First-principles data

Task: estimate the SevenNet-l3i5 (machine-learned potential) result for the Ba-Pt-Ga compound Ba2PtGa (space group R3m, rhombohedral).
Answer: V/N 40.4 Å³/atom

Q: What does LDA give for Cd2ZnS3 (cadmium zinc sulfide) (space group Imm2, orthorhombic)?
A: The V/N is 22.3 Å³/atom.

Q: What does PBEsol give for TaZr2W3C3 (tantalum zirconium tungsten carbide) (space group P3m1, trigonal)?
A: The V/N is 13.7 Å³/atom.

Q: What does MACE-MPA-0 (machine-learned potential) give for the Ti-Ni-Cu-Al compound TiNiCuAl (space group F-43m, cubic)?
A: The V/N is 13.2 Å³/atom.

Q: What does HSE06 give for the Al-Ag-Cu compound AlAgCu4 (space group F-43m, cubic)?
A: The V/N is 13.7 Å³/atom.

Task: estimate the r²SCAN+D3(BJ) result for KAuSe2 (space group P4/mbm).
Answer: V/N 26.9 Å³/atom
Experiment gives it a volume of 27.16 Å³/atom (diffraction).

Task: estimate the PBEsol result for the Ta-Mo-Co compound Ta2MoCo (space group P4/mmm, tetragonal).
Answer: V/N 15.1 Å³/atom

Task: estimate the r2SCAN result for Al3PAs2 (space group Imm2, orthorhombic) (-3% biaxial strain parallel to (001)).
Answer: V/N 21.3 Å³/atom

Q: What does vdW-DF-C09 give for Zr3W (space group Immm)?
A: The V/N is 20.3 Å³/atom.

Task: estimate the optB88-vdW result for gallium(III) phosphide (space group P63/mmc, hexagonal).
Answer: V/N 17.9 Å³/atom
Measurements on GaP (F-43m) find a volume of 20.24 Å³/atom (diffraction).

Task: estimate the r2SCAN result for Ba3Ti2O7 (barium titanium oxide) (space group Fmm2, orthorhombic).
Answer: V/N 14.4 Å³/atom

Q: What does LDA give for LaTlO3 (lanthanum thallium oxide) (space group P63/mmc, hexagonal)?
A: The V/N is 16.1 Å³/atom.